Relaxed structures from a DFT study of Pd on Te's site in TeO2 (P41212)

They can include metastable forms and reference structures, such as a clean host or a free molecule. Learned potentials proposed many of the starting structures, and made any amorphous part.

A periodic cell (O32PdTe15, charge -2), relaxed in r2SCAN with forces of up to 0.16 eV/Å left:
48
Lattice="-9.6885 0 0 0 -9.6885 0 -4.8443 -4.8443 7.7035" pbc="T T T"
Pd -9.105 -9.104 0
Te -9.579 -4.692 0.009
Te -4.708 -4.708 0
O -7.857 -0.989 0.445
O -3.086 -6.017 0.516
O -3.09 -1.146 0.539
O -8.161 -6.088 0.639
O -4.185 -8.402 1.384
O -4.156 -3.584 1.391
O -9.008 -3.509 1.361
O -9.223 -8.453 1.908
Te -2.532 -7.177 1.895
Te -7.435 -2.152 1.852
Te -2.524 -2.248 1.95
Te -7.622 -7.283 2.012
O -6.098 -10.296 2.445
O -10.832 -5.585 2.401
O -6.121 -5.603 2.414
O -11.088 -10.355 2.561
O -3.756 -11.472 3.314
O -8.559 -11.396 3.294
O -3.608 -6.604 3.319
O -8.452 -6.542 3.557
Te -4.983 -5.024 3.794
Te -9.868 -9.828 3.909
Te -4.963 -9.806 3.851
Te -9.806 -4.962 3.851
O -11.387 -3.606 4.147
O -6.627 -8.599 4.39
O -11.447 -8.451 4.385
O -6.55 -3.714 4.412
O -5.509 -6.243 5.145
O -10.447 -10.964 5.292
O -5.453 -10.94 5.26
O -10.429 -5.986 5.303
Te -12.127 -12.464 5.692
Te -12.021 -7.374 5.808
Te -7.09 -7.367 5.755
O -13.297 -4.377 5.796
Te -6.995 -12.278 5.853
O -13.246 -9.028 6.32
O -8.427 -8.999 6.314
O -8.352 -4.163 6.344
O -10.932 -13.005 7.065
O -10.861 -7.93 7.187
O -5.989 -7.932 7.166
O -5.832 -12.698 7.26
Te -9.537 -14.424 7.695

A periodic cell (O32PdTe15), relaxed in r2SCAN with forces of up to 0.21 eV/Å left:
48
Lattice="-9.6885 0 0 0 -9.6885 0 -4.8443 -4.8443 7.7035" pbc="T T T"
Te -4.707 -9.534 0.003
Pd -9.247 -9.248 0
O -7.906 -1.043 0.375
O -3.087 -5.973 0.527
O -3.196 -1.197 0.512
O -8.074 -6.11 0.67
O -4.202 -8.358 1.399
O -4.202 -3.598 1.43
O -8.981 -3.521 1.357
O -9.023 -8.662 1.844
Te -7.448 -2.156 1.82
Te -2.548 -7.122 1.92
Te -2.591 -2.291 1.914
Te -7.416 -7.162 2.082
O -11.106 -10.324 2.396
O -6.093 -10.321 2.426
O -10.838 -5.571 2.398
O -6.078 -5.649 2.557
O -8.592 -11.343 3.247
O -3.715 -11.481 3.361
O -3.583 -6.542 3.389
O -8.49 -6.593 3.524
Te -9.89 -9.806 3.708
Te -4.977 -9.822 3.851
Te -9.81 -4.965 3.851
Te -4.962 -5.042 3.993
O -11.434 -3.641 4.181
O -6.631 -8.554 4.342
O -11.384 -8.422 4.314
O -6.498 -3.743 4.456
O -10.493 -10.917 5.149
O -5.477 -10.934 5.28
O -5.479 -6.255 5.311
O -10.416 -5.989 5.307
Te -12.007 -12.26 5.625
Te -11.966 -7.39 5.784
Te -7.131 -7.432 5.79
Te -6.998 -12.292 5.886
O -3.811 -4.176 5.861
O -13.2 -9.045 6.305
O -8.44 -9.044 6.273
O -8.363 -4.139 6.348
O -10.951 -12.916 7.036
O -6.038 -8.038 7.192
O -10.816 -7.93 7.176
O -5.885 -12.75 7.33
Te -14.377 -9.55 7.701
Te -9.555 -9.555 7.702

A periodic cell (O32PdTe15, charge +2), relaxed in r2SCAN with forces of up to 0.33 eV/Å left:
48
Lattice="-9.6885 0 0 0 -9.6885 0 -4.8443 -4.8443 7.7035" pbc="T T T"
Te -9.517 -4.686 0.006
Te -4.684 -4.7 0
O -8.017 -6.075 0.53
O -3.075 -5.931 0.504
O -3.003 -1.082 0.503
Pd -9.817 -9.671 0.617
O -8.125 -1.049 0.629
O -4.193 -8.344 1.359
O -8.961 -3.575 1.441
O -4.193 -3.51 1.413
Te -2.596 -2.347 1.842
O -9.19 -8.417 1.949
Te -7.386 -7.136 1.942
Te -2.561 -7.107 1.878
Te -7.39 -2.258 1.891
O -6.024 -10.369 2.329
O -10.614 -10.446 2.352
O -10.901 -5.564 2.399
O -6.025 -5.596 2.381
O -3.519 -11.324 3.314
O -3.616 -6.601 3.346
O -8.434 -6.548 3.401
O -8.266 -11.482 3.533
Te -4.977 -9.802 3.784
Te -9.836 -5.014 3.847
Te -9.725 -9.671 3.864
Te -4.968 -5.068 3.854
O -11.396 -8.593 4.29
O -6.627 -3.794 4.256
O -6.616 -8.599 4.355
O -11.534 -3.788 4.383
O -5.521 -11.061 5.09
O -10.364 -11.006 5.18
O -10.356 -6.178 5.23
O -5.467 -6.222 5.235
Te -7.172 -12.206 5.492
Te -11.871 -12.137 5.657
Te -11.954 -7.452 5.737
Te -7.078 -7.407 5.757
O -8.4 -4.1 6.246
O -13.231 -9.062 6.263
O -8.427 -9.007 6.291
O -4.586 -13.488 6.711
O -10.953 -12.876 7.124
O -5.767 -12.789 7.069
O -10.858 -7.954 7.17
O -5.977 -7.93 7.207
Te -9.515 -14.353 7.657

A periodic cell (O32PdTe15, charge +2, atomic moments summing to 1.8 μB), relaxed in r2SCAN with forces of up to 0.24 eV/Å left:
48
Lattice="-9.6885 0 0 0 -9.6885 0 -4.8443 -4.8443 7.7035" pbc="T T T"
Te -9.516 -4.69 0.009
Te -4.671 -4.697 0.004
O -8.118 -6.178 0.547
O -3.059 -5.852 0.535
O -8.073 -1.129 0.601
O -2.871 -1.021 0.552
Pd -9.924 -9.841 0.76
O -4.185 -8.285 1.319
O -8.879 -3.623 1.444
O -4.226 -3.433 1.386
Te -7.283 -2.319 1.794
Te -2.554 -7.092 1.859
Te -2.599 -2.364 1.859
Te -7.507 -7.222 1.982
O -9.277 -8.394 2.057
O -6.007 -10.318 2.279
O -5.992 -5.655 2.336
O -10.849 -5.57 2.388
O -10.557 -10.56 2.517
O -3.526 -11.313 3.312
O -3.575 -6.596 3.351
O -8.158 -11.534 3.506
O -8.374 -6.471 3.486
Te -4.962 -9.776 3.736
Te -4.969 -5.072 3.79
Te -9.735 -9.561 3.917
Te -9.819 -5.007 3.853
O -6.627 -3.826 4.225
O -11.395 -8.575 4.306
O -6.603 -8.582 4.377
O -11.538 -3.753 4.357
O -5.558 -11.056 5.005
Te -7.275 -12.1 5.242
O -10.328 -10.981 5.24
O -10.39 -6.165 5.23
O -5.42 -6.212 5.213
Te -11.835 -12.116 5.643
Te -11.986 -7.414 5.753
Te -7.019 -7.354 5.77
O -8.418 -4.072 6.199
O -13.211 -9.083 6.272
O -8.428 -8.948 6.317
O -4.846 -13.652 6.805
O -5.849 -12.838 7.028
O -10.982 -12.935 7.115
O -10.889 -7.927 7.179
O -5.925 -7.893 7.224
Te -9.494 -14.32 7.626

A periodic cell (O32PdTe15, charge +4), relaxed in r2SCAN with forces of up to 0.41 eV/Å left:
48
Lattice="-9.6885 0 0 0 -9.6885 0 -4.8443 -4.8443 7.7035" pbc="T T T"
Te -9.494 -4.652 0.013
O -3.099 -5.904 0.341
O -2.846 -0.995 0.531
O -8.086 -6.141 0.591
O -8.197 -0.944 0.652
Pd -9.88 -9.589 1.014
O -4.111 -3.526 1.101
O -4.194 -8.297 1.32
O -8.977 -3.5 1.439
Te -2.588 -7.044 1.781
Te -2.577 -2.39 1.776
Te -7.453 -2.118 1.912
Te -7.264 -7.028 2.016
O -6.022 -10.319 2.295
O -10.843 -5.594 2.344
O -5.955 -5.503 2.258
O -10.687 -10.579 2.528
O -9.115 -8.706 2.643
O -3.632 -11.49 3.217
O -3.627 -6.512 3.262
O -8.251 -6.351 3.47
O -8.322 -11.217 3.6
Te -4.907 -9.837 3.732
Te -9.862 -5.006 3.842
Te -4.904 -4.944 3.755
Te -9.766 -9.87 4.074
O -6.466 -8.436 4.21
O -6.596 -3.688 4.216
O -11.297 -8.719 4.395
O -11.664 -3.949 4.407
O -5.528 -10.962 5.108
O -10.302 -6.25 5.185
O -5.427 -6.074 5.174
O -10.42 -11.224 5.256
Te -7.127 -12.188 5.554
Te -6.937 -7.261 5.607
Te -11.975 -12.333 5.71
O -8.803 -9.228 5.671
Te -11.91 -7.459 5.728
O -8.332 -4.112 6.239
O -13.143 -9.049 6.314
O -4.822 -13.643 7.006
O -11.014 -13.028 7.148
O -5.776 -12.642 7.118
O -6.036 -8.024 7.072
O -10.811 -7.912 7.189
Te -9.643 -9.595 7.55
Te -9.436 -14.387 7.651

A periodic cell (O32PdTe15, charge -4), relaxed in r2SCAN with forces of up to 0.21 eV/Å left:
48
Lattice="-9.6885 0 0 0 -9.6885 0 -4.8443 -4.8443 7.7035" pbc="T T T"
Pd -8.8 -8.798 0.023
Te -9.581 -4.731 0.037
Te -4.705 -4.706 0.012
O -7.885 -1.34 0.438
O -3.101 -5.982 0.534
O -3.121 -1.15 0.558
O -8.013 -5.834 0.722
O -4.171 -8.42 1.369
O -4.122 -3.575 1.398
O -9.162 -3.557 1.456
O -9.352 -8.171 1.92
Te -7.669 -7.291 1.924
Te -2.5 -7.179 1.869
Te -7.472 -2.354 1.914
Te -2.521 -2.236 1.976
O -10.828 -5.597 2.417
O -5.986 -5.536 2.383
O -6.143 -10.377 2.454
O -11.125 -10.299 2.582
O -3.777 -11.49 3.326
O -8.611 -11.428 3.285
O -3.585 -6.584 3.305
O -8.359 -6.433 3.581
Te -4.934 -5.022 3.813
Te -5.022 -9.86 3.859
Te -9.878 -9.771 3.916
Te -9.781 -4.942 3.86
O -11.291 -3.5 4.139
O -6.647 -8.609 4.397
O -11.425 -8.415 4.422
O -6.583 -3.753 4.435
O -5.466 -6.264 5.151
O -5.536 -10.973 5.273
O -10.398 -10.824 5.344
O -10.44 -5.972 5.316
Te -12.128 -12.503 5.788
Te -7.197 -12.306 5.813
Te -7.081 -7.361 5.751
O -13.005 -4.497 5.827
Te -12.022 -7.334 5.865
O -8.414 -8.971 6.331
O -8.399 -4.311 6.271
O -13.265 -9.007 6.357
O -10.681 -12.848 7.002
O -5.994 -7.956 7.167
O -10.819 -7.944 7.19
O -6.171 -12.729 7.276
Te -9.581 -14.419 7.682

A periodic cell (O32PdTe15, charge -3, atomic moments summing to 1 μB), relaxed in r2SCAN with forces of up to 0.19 eV/Å left:
48
Lattice="-9.6885 0 0 0 -9.6885 0 -4.8443 -4.8443 7.7035" pbc="T T T"
Pd -9.012 -9.01 0.001
Te -9.574 -4.714 0.016
Te -4.7 -4.7 0
O -3.091 -5.998 0.523
O -7.851 -1.159 0.457
O -3.084 -1.131 0.544
O -8.129 -6.019 0.654
O -4.181 -8.4 1.372
O -4.135 -3.566 1.382
O -9.043 -3.547 1.397
Te -2.514 -7.174 1.885
Te -7.421 -2.255 1.881
O -9.266 -8.335 1.963
Te -7.66 -7.289 1.998
Te -2.504 -2.228 1.953
O -10.81 -5.591 2.401
O -6.078 -5.584 2.394
O -6.107 -10.326 2.45
O -11.085 -10.326 2.564
O -3.746 -11.47 3.317
O -8.576 -11.418 3.28
O -3.589 -6.586 3.308
O -8.384 -6.474 3.586
Te -4.979 -5.004 3.791
Te -9.848 -9.824 3.913
Te -4.975 -9.818 3.852
Te -9.787 -4.942 3.851
O -11.319 -3.538 4.12
O -6.625 -8.587 4.389
O -11.43 -8.433 4.396
O -6.573 -3.731 4.423
O -5.481 -6.239 5.142
O -10.426 -10.922 5.312
O -5.484 -10.949 5.254
O -10.437 -5.964 5.302
Te -12.135 -12.502 5.707
O -13.18 -4.421 5.742
Te -7.101 -12.265 5.822
Te -12.018 -7.358 5.819
Te -7.071 -7.347 5.754
O -13.245 -9.025 6.332
O -8.409 -8.979 6.323
O -8.392 -4.199 6.308
O -10.865 -12.972 7.051
O -6.004 -12.694 7.246
O -10.841 -7.934 7.181
O -5.975 -7.926 7.162
Te -9.56 -14.419 7.689

A periodic cell (O32PdTe15, charge -1, atomic moments summing to 0.9 μB), relaxed in r2SCAN with forces of up to 0.22 eV/Å left:
48
Lattice="-9.6885 0 0 0 -9.6885 0 -4.8443 -4.8443 7.7035" pbc="T T T"
Pd -9.223 -9.223 0
Te -9.556 -4.694 0.004
Te -4.699 -4.699 0.001
O -7.896 -1.025 0.414
O -3.079 -5.998 0.517
O -3.122 -1.152 0.525
O -8.11 -6.106 0.628
O -4.187 -8.38 1.387
O -4.158 -3.582 1.408
O -8.992 -3.525 1.37
O -9.073 -8.527 1.831
Te -7.438 -2.16 1.843
Te -2.542 -7.153 1.907
Te -2.542 -2.253 1.934
Te -7.483 -7.202 2.033
O -6.097 -10.306 2.437
O -10.841 -5.571 2.406
O -11.064 -10.335 2.492
O -6.115 -5.577 2.464
O -3.727 -11.462 3.332
O -8.564 -11.382 3.28
O -3.618 -6.583 3.335
O -8.464 -6.567 3.524
Te -9.856 -9.816 3.84
Te -4.968 -9.811 3.852
Te -9.805 -4.96 3.851
Te -4.972 -5.012 3.865
O -11.409 -3.616 4.181
O -6.617 -8.569 4.374
O -11.426 -8.46 4.37
O -6.538 -3.719 4.424
O -10.42 -10.957 5.243
O -5.49 -6.218 5.215
O -5.463 -10.939 5.268
O -10.417 -5.993 5.298
Te -12.046 -12.326 5.672
Te -11.996 -7.385 5.797
Te -7.097 -7.383 5.771
Te -7.005 -12.282 5.86
O -13.37 -4.227 5.873
O -13.224 -9.03 6.317
O -8.425 -9.002 6.298
O -8.37 -4.147 6.334
O -10.95 -12.951 7.077
O -5.997 -7.964 7.18
O -10.84 -7.922 7.188
O -5.87 -12.741 7.29
Te -9.541 -14.4 7.699

A periodic cell (O32PdTe15, charge +3, atomic moments summing to 0.9 μB), relaxed in r2SCAN with forces of up to 0.22 eV/Å left:
48
Lattice="-9.6885 0 0 0 -9.6885 0 -4.8443 -4.8443 7.7035" pbc="T T T"
Te -9.507 -4.679 0.028
O -3.08 -5.923 0.344
O -2.853 -0.998 0.531
O -8.132 -6.158 0.641
O -8.166 -0.989 0.604
Pd -9.937 -9.664 0.879
O -4.094 -3.525 1.065
O -4.189 -8.306 1.333
O -8.987 -3.51 1.435
Te -2.569 -7.058 1.788
Te -2.559 -2.373 1.792
Te -7.457 -2.122 1.895
Te -7.331 -7.072 2.068
O -6.022 -10.294 2.279
O -5.962 -5.554 2.29
O -10.837 -5.587 2.36
O -10.707 -10.604 2.507
O -9.105 -8.68 2.643
O -3.652 -11.482 3.211
O -3.603 -6.527 3.269
O -8.244 -6.292 3.518
O -8.319 -11.198 3.576
Te -4.912 -9.83 3.721
Te -4.919 -4.97 3.767
Te -9.868 -4.989 3.861
Te -9.752 -9.857 4.003
O -6.493 -8.428 4.209
O -6.572 -3.714 4.269
O -11.294 -8.71 4.383
O -11.68 -3.917 4.426
O -5.528 -10.953 5.098
O -10.406 -11.192 5.235
O -10.329 -6.223 5.206
O -5.42 -6.112 5.189
Te -7.092 -12.207 5.601
Te -6.958 -7.266 5.621
Te -11.966 -12.287 5.72
O -8.796 -9.207 5.674
Te -11.928 -7.471 5.726
O -13.143 -9.075 6.335
O -8.337 -4.116 6.258
O -4.725 -13.561 6.943
O -10.988 -12.983 7.148
O -5.756 -12.612 7.129
O -6.054 -8.041 7.072
O -10.823 -7.925 7.18
Te -9.619 -9.595 7.517
Te -9.454 -14.382 7.664

A periodic cell (O32PdTe15, charge +1, atomic moments summing to 0.9 μB), relaxed in r2SCAN with forces of up to 0.28 eV/Å left:
48
Lattice="-9.6885 0 0 0 -9.6885 0 -4.8443 -4.8443 7.7035" pbc="T T T"
Te -4.674 -9.511 0.035
Te -9.584 -4.696 0.008
Te -4.787 -4.72 0.102
O -7.934 -1.03 0.324
O -3.091 -5.965 0.533
O -3.208 -1.19 0.499
O -7.99 -6.037 0.638
O -4.163 -8.333 1.434
O -9.059 -3.491 1.361
O -4.204 -3.595 1.486
O -9.133 -8.53 1.663
Te -7.502 -2.153 1.784
Te -2.615 -2.274 1.926
Te -7.495 -7.205 2.005
Te -2.558 -7.042 1.965
O -11.12 -10.3 2.424
O -6.12 -10.336 2.393
O -10.858 -5.518 2.395
O -6.034 -5.628 2.594
O -8.615 -11.31 3.215
O -3.732 -11.426 3.354
O -8.532 -6.613 3.458
O -3.56 -6.298 3.463
Te -9.885 -9.761 3.693
Te -5.051 -9.832 3.857
Te -9.811 -4.963 3.869
Te -5.086 -5.205 4.155
O -11.394 -3.616 4.213
O -6.789 -8.735 4.392
O -11.426 -8.439 4.372
O -6.44 -3.8 4.478
O -10.423 -10.916 5.192
O -5.47 -10.994 5.281
O -5.604 -6.505 5.335
O -10.407 -6.01 5.311
Te -11.882 -12.137 5.609
O -3.962 -4.476 5.629
Te -7.301 -7.595 5.818
Te -11.977 -7.379 5.828
Te -7.007 -12.287 5.882
O -8.568 -9.141 6.305
O -13.272 -8.977 6.322
O -8.369 -4.121 6.343
O -10.962 -12.86 7.066
O -6.203 -8.157 7.25
O -10.849 -7.931 7.242
O -5.902 -12.736 7.321
Pd -14.086 -14.076 7.586

A periodic cell (O32PdTe15, charge +1, atomic moments summing to 2.7 μB), relaxed in r2SCAN with forces of up to 0.20 eV/Å left:
48
Lattice="-9.6885 0 0 0 -9.6885 0 -4.8443 -4.8443 7.7035" pbc="T T T"
Te -4.73 -9.529 0.017
Te -9.546 -4.706 0.001
Te -4.747 -4.706 0.012
O -7.912 -0.992 0.419
O -3.116 -5.996 0.498
O -3.253 -1.193 0.545
O -8.099 -6.096 0.662
O -9.049 -3.485 1.344
O -4.249 -8.356 1.419
O -4.193 -3.629 1.452
O -9.177 -8.562 1.793
Te -7.472 -2.174 1.836
Te -2.583 -7.123 1.914
Te -2.617 -2.28 1.938
Te -7.434 -7.136 2.093
O -6.102 -10.348 2.413
O -10.857 -5.58 2.387
O -11.124 -10.349 2.451
O -6.148 -5.625 2.516
O -8.605 -11.361 3.26
O -3.735 -11.479 3.387
O -3.629 -6.539 3.364
O -8.506 -6.603 3.55
Te -9.901 -9.815 3.762
Te -5.013 -9.836 3.853
Te -9.845 -4.973 3.854
Te -5.011 -5.048 3.961
O -11.466 -3.653 4.176
O -6.698 -8.584 4.311
O -11.423 -8.472 4.367
O -6.546 -3.749 4.471
O -10.479 -10.975 5.196
O -5.554 -6.302 5.244
O -5.512 -10.933 5.292
O -10.447 -6.005 5.309
Te -11.977 -12.23 5.614
Te -7.173 -7.46 5.761
Te -11.99 -7.392 5.8
Te -7.042 -12.287 5.884
O -3.792 -4.371 5.905
O -8.532 -9.027 6.249
O -13.222 -9.06 6.311
O -8.358 -4.154 6.381
O -10.972 -12.91 7.052
O -6.095 -8.121 7.161
O -10.869 -7.914 7.226
O -5.844 -12.706 7.3
Pd -14.047 -14.022 7.701

A periodic cell (O32PdTe15), relaxed in r2SCAN with forces of up to 0.29 eV/Å left:
48
Lattice="-9.6885 0 0 0 -9.6885 0 -4.8443 -4.8443 7.7035" pbc="T T T"
Te -9.509 -4.768 0.009
O -8.04 -1.245 0.297
O -7.944 -6.098 0.542
O -3.117 -6.048 0.535
O -3.113 -1.255 0.471
O -8.973 -8.636 1.409
O -4.123 -8.482 1.431
O -8.939 -3.669 1.43
O -4.187 -3.625 1.425
Te -7.47 -2.227 1.82
Te -2.571 -2.315 1.944
Te -7.47 -7.267 1.952
Te -2.565 -7.141 1.97
O -11.046 -10.369 2.414
O -10.989 -5.494 2.444
O -6.202 -10.276 2.463
O -6.181 -5.689 2.717
O -8.611 -11.447 3.238
O -3.755 -11.482 3.316
O -8.696 -6.771 3.299
O -3.671 -6.637 3.414
Te -9.844 -9.82 3.759
Te -4.985 -9.84 3.837
Te -9.8 -5.043 3.829
Te -4.969 -4.981 3.961
O -11.421 -8.539 4.336
O -11.33 -3.606 4.315
O -6.451 -8.399 4.439
O -6.556 -3.668 4.353
O -10.286 -10.903 5.243
O -5.524 -10.934 5.272
O -10.389 -6.086 5.277
O -5.383 -5.891 5.628
Te -7.051 -12.306 5.828
Te -11.907 -12.23 5.758
Te -11.97 -7.438 5.767
Te -7.083 -7.396 5.894
O -13.189 -4.167 5.999
O -13.235 -9.059 6.302
O -8.349 -8.976 6.32
O -8.381 -4.193 6.302
O -5.893 -12.889 7.192
O -10.825 -12.829 7.186
O -10.813 -7.977 7.156
O -5.971 -7.991 7.287
Pd -14.29 -4.713 7.49
Te -9.526 -14.416 7.701
Te -9.53 -9.555 7.687

A periodic cell (O32PdTe15, charge +1, atomic moments summing to 0.9 μB), relaxed in r2SCAN with forces of up to 0.21 eV/Å left:
48
Lattice="-9.6885 0 0 0 -9.6885 0 -4.8443 -4.8443 7.7035" pbc="T T T"
Te -9.526 -4.708 0.006
Te -4.666 -4.711 0.012
O -3.044 -5.929 0.516
O -3.001 -1.084 0.504
Pd -9.856 -9.718 0.573
O -8.085 -6.111 0.567
O -8.098 -1.127 0.554
O -4.173 -8.341 1.358
O -8.967 -3.599 1.439
O -4.17 -3.509 1.411
Te -7.387 -2.284 1.849
Te -2.526 -7.112 1.887
Te -2.579 -2.326 1.853
O -9.186 -8.368 2.045
Te -7.5 -7.196 1.994
O -6.03 -10.33 2.301
O -10.639 -10.444 2.35
O -10.852 -5.582 2.409
O -5.983 -5.596 2.361
O -3.533 -11.3 3.304
O -3.574 -6.594 3.35
O -8.277 -11.473 3.473
O -8.342 -6.412 3.502
Te -4.996 -9.781 3.761
Te -9.7 -9.676 3.827
Te -4.973 -5.067 3.836
Te -9.82 -4.989 3.871
O -11.383 -8.586 4.289
O -6.626 -3.8 4.27
O -6.645 -8.596 4.361
O -11.579 -3.79 4.39
O -5.529 -11.048 5.06
O -10.375 -11.026 5.167
O -10.358 -6.156 5.249
O -5.46 -6.245 5.213
Te -7.159 -12.206 5.501
Te -11.878 -12.132 5.663
Te -11.952 -7.46 5.74
Te -7.074 -7.387 5.767
O -13.218 -9.085 6.278
O -8.413 -9.003 6.31
O -8.411 -4.098 6.253
O -4.623 -13.491 6.688
O -5.798 -12.761 7.035
O -10.966 -12.888 7.131
O -10.849 -7.97 7.165
O -5.971 -7.934 7.203
Te -9.528 -14.343 7.665

A periodic cell (O64PdTe31, charge -2), relaxed in r2SCAN:
96
Lattice="0 9.6885 -7.7035 9.6885 0 -7.7035 -9.6885 0 -7.7035" pbc="T T T"
O -1.399 8.983 -20.584
O 1.12 8.021 -19.843
Te -0.178 9.578 -19.288
Te 4.702 9.568 -19.239
O -1.703 5.994 -18.735
O -0.71 8.417 -17.834
O 4.15 8.433 -17.844
Te -2.25 7.15 -17.335
Te 2.533 7.104 -17.325
O -3.548 5.499 -16.801
O 1.283 5.487 -16.76
O -1.148 6.628 -15.902
O 3.677 6.589 -15.922
O -0.985 1.829 -15.835
Te -4.693 4.996 -15.407
Te 0.1 4.962 -15.382
O -7.862 8.702 -14.977
O -3.105 3.669 -14.855
O -3.061 8.539 -14.911
O 1.726 8.494 -14.885
O 6.549 8.498 -14.859
O 1.533 3.578 -14.784
O -4.19 6.14 -14.012
O 0.655 6.088 -13.972
O 5.497 6.068 -13.999
Te -7.44 7.546 -13.575
O 0.441 1.212 -13.489
Te -2.564 2.53 -13.456
Te -2.54 7.438 -13.477
Te 2.287 7.354 -13.493
Te 7.123 7.384 -13.456
Te 2.029 2.398 -13.384
O -1.223 4.103 -12.952
O 3.584 4.106 -12.977
O -6.119 4.157 -12.97
O 3.617 8.947 -13.024
O -1.274 8.979 -12.978
O -6.111 9.081 -12.959
O 6.015 3.051 -12.052
O 1.205 7.898 -12.056
O -3.697 7.985 -12.078
O -3.684 3.1 -12.047
O 5.953 7.832 -12.046
O 1.201 3.184 -11.87
Te 4.678 4.67 -11.594
Te 4.718 9.51 -11.601
Te -5.019 4.678 -11.515
Te -0.18 4.719 -11.509
Te -0.111 9.511 -11.524
O -1.79 1.208 -11.054
O -6.636 6.018 -11.057
O -1.857 5.955 -11.064
O 3.101 6.008 -11.062
O 3.077 1.167 -11.034
O -0.706 8.291 -10.228
O 4.102 8.468 -10.156
O -5.584 3.586 -10.131
O -0.742 3.62 -10.084
O 4.156 3.572 -10.138
O 9.08 3.58 -10.148
Te -7.29 2.03 -9.724
Te -2.304 7.123 -9.652
Te 2.53 7.126 -9.653
Te -2.334 2.288 -9.616
Te 2.574 2.308 -9.613
Te 7.546 2.249 -9.534
O 1.244 5.493 -9.151
O -3.599 0.655 -9.136
O 1.288 0.673 -9.089
O -3.619 5.497 -9.109
O 6.188 0.667 -9.045
O -6.109 1.533 -8.325
O -1.19 6.548 -8.251
O 3.67 6.585 -8.255
O -1.193 1.727 -8.224
O 3.72 1.748 -8.224
Te -4.726 0.1 -7.728
Te 0.141 0.141 -7.703
Te 5.001 0.125 -7.69
Pd -9.14 0.549 -7.703
Te -4.738 4.95 -7.703
Te 0.125 5 -7.716
O -3.1 3.675 -7.187
O 1.748 3.719 -7.182
O 0.667 6.187 -6.36
O 5.493 1.242 -6.254
O -4.201 1.281 -6.349
O 0.674 1.286 -6.316
Te -2.585 2.532 -5.783
Te 2.307 2.574 -5.792
O -1.257 4.151 -5.264
O 1.164 3.075 -4.372
Te -0.12 4.702 -3.871
O 3.185 1.203 -3.536
O -1.668 1.122 -3.266
O 1.212 0.442 -1.916

A periodic cell (O64PdTe31), relaxed in r2SCAN:
96
Lattice="0 9.6885 -7.7035 9.6885 0 -7.7035 -9.6885 0 -7.7035" pbc="T T T"
O -1.394 9.019 -20.704
O 1.104 8.033 -19.846
Te -0.19 9.575 -19.386
Te 4.674 9.558 -19.259
O -1.722 5.988 -18.749
O 4.124 8.433 -17.855
O -0.702 8.473 -17.919
Te -2.244 7.143 -17.353
Te 2.543 7.093 -17.321
O -3.544 5.531 -16.812
O 1.318 5.461 -16.755
O -1.096 6.637 -15.951
O 3.697 6.595 -15.918
O -1.079 1.74 -15.788
Pd 0.362 0.363 -15.405
Te -4.683 5.007 -15.406
Te 0.123 4.981 -15.374
O -7.949 8.61 -15.024
O -3.094 3.69 -14.877
O 1.738 8.52 -14.898
O 6.523 8.464 -14.903
O -3.054 8.59 -14.862
O 1.57 3.541 -14.802
O -4.159 6.143 -13.999
O 0.678 6.098 -13.963
O 5.485 6.067 -13.981
O 0.636 1.043 -13.612
Te -7.468 7.512 -13.58
Te -2.569 2.549 -13.469
Te -2.548 7.446 -13.457
Te 2.293 7.407 -13.482
Te 7.101 7.378 -13.483
Te 2.228 2.513 -13.37
O -1.24 4.135 -12.951
O 3.55 4.119 -12.954
O -6.12 4.175 -12.98
O 3.609 8.992 -13.02
O -6.125 9.054 -12.989
O -1.223 8.99 -12.891
O -3.699 3.107 -12.063
O 5.99 3.07 -12.062
O 5.966 7.878 -12.053
O -3.705 7.966 -12.063
O 1.218 7.958 -12.027
O 1.179 3.123 -11.929
Te -5.008 4.691 -11.552
Te 4.689 4.682 -11.556
Te 4.719 9.522 -11.588
Te -0.169 4.724 -11.521
Te -0.116 9.502 -11.428
O -1.727 1.225 -11.083
O 3.071 1.186 -11.056
O -1.81 5.972 -11.055
O -6.619 5.995 -11.048
O 3.108 5.993 -11.045
O -5.57 3.555 -10.152
O 4.132 8.453 -10.155
O -0.7 3.616 -10.087
O 4.173 3.573 -10.127
O 9.051 3.569 -10.116
O -0.672 8.302 -10.106
Te -7.176 2.229 -9.734
Te -2.281 2.295 -9.626
Te 2.555 2.298 -9.613
Te -2.31 7.106 -9.623
Te 2.549 7.121 -9.638
Te 7.511 2.221 -9.527
O -3.587 0.678 -9.145
O 1.262 0.687 -9.121
O 6.151 0.662 -9.09
O -3.618 5.485 -9.126
O 1.25 5.519 -9.117
O -6.142 1.575 -8.305
O -1.167 1.741 -8.212
O 3.697 1.741 -8.224
O -1.224 6.526 -8.204
O 3.69 6.597 -8.231
Te -4.707 0.124 -7.735
Te 0.146 0.146 -7.704
Te 4.987 0.128 -7.705
Te -4.729 4.959 -7.703
Te 0.127 4.989 -7.7
O -3.095 3.693 -7.191
O 1.739 3.697 -7.18
O -4.226 1.314 -6.352
O 5.518 1.249 -6.287
O 0.687 1.26 -6.285
O 0.662 6.151 -6.314
Te -2.596 2.543 -5.786
Te 2.296 2.556 -5.79
O -1.26 4.127 -5.25
O 1.181 3.07 -4.35
Te -0.131 4.675 -3.849
O 3.122 1.184 -3.474
O -1.657 1.109 -3.263
O 1.05 0.639 -1.786
